DFT results

At the a calculation of the electrons' pair interaction (RPA screening on LDA's bands) level, ScMo intermetallic [Pm$\bar{3}$m, No. 221] shows a Coulomb parameter μ of 0.56. At the DFT-r2SCAN level, the (121) surface of Ca8ZrTi7O24 [I4/m] shows a surface energy per unit area of 1.23 J m⁻². At the r2SCAN+rVV10 level, potassium gallium telluride (KGaTe$_2$) [I4/mcm, No. 140] shows a cell volume per atom of 31.5 A^3/atom. At the DFT-r2SCAN level, the (110) surface plane of rutile-type O$_2$Ta shows a work function φ of 3.68 eV. At the DFT-HSE06 level, O$_{32}$S$_8$Te$_7$Zr [P1, No. 1] shows a formation energy of -1.14 eV atom⁻¹. According to DFT-r2SCAN, alpha-AlLiO$_2$ [R$\bar{3}$m, No. 166] has a cell volume per atom of 8.0 A^3/atom. Experimentally, AlLiO2 (P41212) has a volume of 10.52 Å³/atom (diffraction). According to the study of adsorption in HSE06 (starting from r2SCAN+rVV10's structures), the (010) surface of Mg4Te3S [Pmm2] has an energy of adsorption of CO from the Heyd–Scuseria–Ernzerhof (HSE06) functional of -0.35 eV. At the DFT-r2SCAN level, CeAu5Cd [I-4m2, tetragonal] shows a cell volume per atom of 20.3 A^3/atom. According to DFT-r2SCAN, a neutral Ca vacancy in Ca-Ho-Pd compound Ca3HoPd4 [P4/mmm] (under calcium-rich conditions) has an energy of formation of 2.18 eV. At the DFT-r2SCAN level, the (100) surface plane of TiPd$_2$Cu intermetallic [Pmmn, No. 59] shows a work function φ of 4.54 eV. According to RPBE, the (101) surface plane of thorium selenide (Th$_2$Se$_3$) [Pnma, No. 62] has a DFT-RPBE adsorption energy E$_{ads}$ of O of -2.751 eV. According to DFT-r2SCAN, the (10$\bar{2}$) surface plane of Ca$_2$Ga$_2$GeO$_7$ [P2$_1$, No. 4] has a surface energy per unit area of 0.99 J m⁻². At the DFT-r2SCAN level, La$_4$Mg intermetallic [I4/mmm, No. 139] shows a G of 19 GPa and a Young's modulus (Y) of 46 GPa. According to DFT-r2SCAN, the (211) surface plane of TmPt$_2$Cu intermetallic [P4/mmm, No. 123] has a surface energy per unit area of 1.74 J m⁻². According to DFT-HSE06, Cu$_2$GeSe$_4$Sr [Ama2, No. 40] has a calculated minimum vertical gap between the valence and conduction bands of 1.85 eV. According to DFT-r2SCAN, an isolated W solute atom in hafnium niobium carbide (Hf$_2$NbC$_2$) [C2/c, No. 15] has a tungsten heat of solution of 0.82 eV, a solution energy of W referenced to its chemical potential at saturation of 0.94 eV and a volume change per W solute atom of -2.9 Å^3. According to r2SCAN+rVV10, the (011) surface of As4Te4 [P21/c] has a surface energy per unit area of 0.22 J m⁻². According to r2SCAN+rVV10, the neutral Sb vacancy in AgBr$_4$Sb [C2/c, No. 15] (Sb-rich) has an energy of formation of 3.38 eV. According to r2SCAN+rVV10, Sc5Ge3 [P63/mcm] has a ρ$_{calc}$ of 4.61 g/cm³, a signed distance to the hull of all other phases (positive above) of -100 meV/atom, an atomization energy per atom of 5.10 eV atom⁻¹ and a DOS at E$_F$ of 0.54 per eV per atom. At the r2SCAN+rVV10 level, the (110) surface plane of L12-ordered CuPt$_3$ shows a surface energy per unit area of 2.36 J m⁻². At the DFT-r2SCAN level, the (211) surface of Y2MgGe2 [P4/mbm] shows a work function φ of 3.56 eV. According to r2SCAN+U+rVV10, FeNiO$_5$P [Pnma, No. 62] has a bulk modulus B$_0$ of 158 GPa. At the r2SCAN+D4 level, tantalum niobium selenide (Ta$_3$NbSe$_2$) [P4mm, No. 99] shows a formation energy of -0.58 eV atom⁻¹. At the DFT-PBEsol level, scandium telluride (ScTe) [P6$_3$/mmc, No. 194] shows a formation energy of -1.22 eV atom⁻¹. At the r2SCAN+rVV10 level, the (0001) surface plane of CPbZr$_2$ MAX phase shows a surface energy per unit area of 1.78 J m⁻². According to DFT-r2SCAN, Fe$_2$Zn intermetallic [Fmmm, No. 69] has a ρ$_{calc}$ of 7.92 g/cm³, a signed distance to the hull of all other phases (positive above) of 14 meV/atom, an atomization energy per atom of 3.59 eV atom⁻¹ and a DOS at E$_F$ of 0.53 per eV per atom. According to DFT-r2SCAN, lanthanum yttrium arsenide (La$_2$YAs$_2$) [R$\bar{3}$m, No. 166] has a mean specific surface energy of the Wulff polyhedron of 0.67 J m⁻², a Wulff area fraction of the main facet family of 45 %, a flatness of the equilibrium crystal shape of 1.38, an elongation of the Wulff shape of 1 and a formation energy E$_f$ of 5 nm NPs of -1.222 eV atom⁻¹. At the r2SCAN+rVV10 level, thallium mercury osmium telluride (Tl$_{16}$Hg$_7$OsTe$_{16}$) [P1, No. 1] shows a net magnetization of 0.00 μB/atom. According to a fit to the RPA's screening (on r2SCAN's bands), GePtS [Pca2$_1$, No. 29] has a range-separation parameter of the model dielectric function of 1.38 Å⁻¹. According to DFT-r2SCAN, scandium zinc nitride (Sc$_2$ZnN) [Cmcm, No. 63] has a ρ$_{calc}$ of 4.67 g/cm³, a signed distance to the hull of all other phases (positive above) of 56 meV/atom, an atomization energy per atom of 4.81 eV atom⁻¹ and a DOS at E$_F$ of 0.44 per eV per atom. At the DFT-r2SCAN level, the (011) surface of Ag2ZnScF7 [Imm2] shows a surface energy per unit area of 0.45 J m⁻². According to r2SCAN+rVV10, dysprosium mercury selenide (Dy$_4$HgSe$_2$) [Cmcm, No. 63] (remark: 4f levels left out) has a calculated bandgap energy of 0.00 eV.